Calculated properties

Zn2HgCdS4 in P3m1, No. 156, (1+1) SL by PBE+D3(BJ) -> atomic volume 22.4 A^3/atom
Hg4Se2TeS in P3m1, No. 156, (2+2) SL by Stillinger-Weber (force field) -> atomic volume 28.6 A^3/atom
Ga2InAlN2As2 in Pc, No. 7, (2+2) SL by PBE -> atomic volume 18.0 A^3/atom
Mg6SSe5 in Cm, No. 8 by r²SCAN -> atomic volume 25.5 A^3/atom
silver in C2/m, No. 12 by PBE -> atomic volume 17.8 A^3/atom [observed: Ag (Fm-3m): volume = 17.06 Å³/atom (diffraction)]
IrPd in P-3m1, No. 164, (4+4) SL by PET-OMAD-S (machine-learned potential) -> atomic volume 14.3 A^3/atom
ordered Ga0.5Al0.5P in Pmc21, No. 26 by PBEsol -> atomic volume 20.3 A^3/atom
ZrLu in P-3m1, No. 164, (4+4) SL by PBE -> atomic volume 26.0 A^3/atom
ordered Al0.5Ga0.5N in P3m1, No. 156, (3+3) SL by PBE -> atomic volume 11.2 A^3/atom
ordered In0.5Al0.5As in Pmc21, No. 26 by PET-OMat-S (machine-learned potential) -> atomic volume 26.4 A^3/atom
cubic barium titanate in Pm-3m, No. 221 by PBEsol -> atomic volume 12.6 A^3/atom [observed: volume = 13.14 Å³/atom (298 K, diffraction)]
In2Ga2Sb3As in Cm, 1 + 1 superlattice by PBE -> atomic volume 31.5 A^3/atom
NiCoIr2Ru4 in P4/mmm, No. 123, (1+1) SL by MACE-MPA-0 (machine-learned potential) -> atomic volume 13.4 A^3/atom
AlCuCoMn in P4mm, No. 99 by PET-OMat-S (machine-learned potential) (remark: not the ground state) -> atomic volume 12.4 A^3/atom
NiFeMn in I4mm, No. 107 by PET-OMat-S (machine-learned potential) -> atomic volume 11.3 A^3/atom
SbAsSSeI2 in Pm, No. 6, (1+1) SL by PBE+D3(BJ) -> atomic volume 28.6 A^3/atom
GaInNAs in Pm, No. 6, (1+1) SL by MACE-MPA-0 (machine-learned potential) -> atomic volume 19.4 A^3/atom
Ti2TaVMo2 in Pmma, 2 + 2 superlattice by PET-OMAD-S (machine-learned potential) -> atomic volume 16.0 A^3/atom
ReTiS2TeSe in P3m1, No. 156, (2+2) SL by rev-vdW-DF2 -> atomic volume 20.7 A^3/atom
ZrSnS2TeSe in P3m1, 2 + 2 superlattice by LDA -> atomic volume 24.0 A^3/atom
PtPdTe2S2 in Pm by PBE+D3(BJ) -> atomic volume 19.9 A^3/atom
Fe2Ru2NbTaSc2 in P4mm, No. 99, (1+1) SL by PBEsol -> atomic volume 14.9 A^3/atom
Zn4Ni3Mn in P4/mmm, No. 123 by MACE-MPA-0 (machine-learned potential) -> atomic volume 12.4 A^3/atom
NiCoTe4 in P-3m1, No. 164, (2+2) SL by PBEsol -> atomic volume 21.7 A^3/atom